First-principles data

r²SCAN predicts that K4HgP2 in R-3m, no. 166 has a V/N of 35.8 Å³ per atom. As measured, it has a volume of 35.78 Å³/atom (diffraction).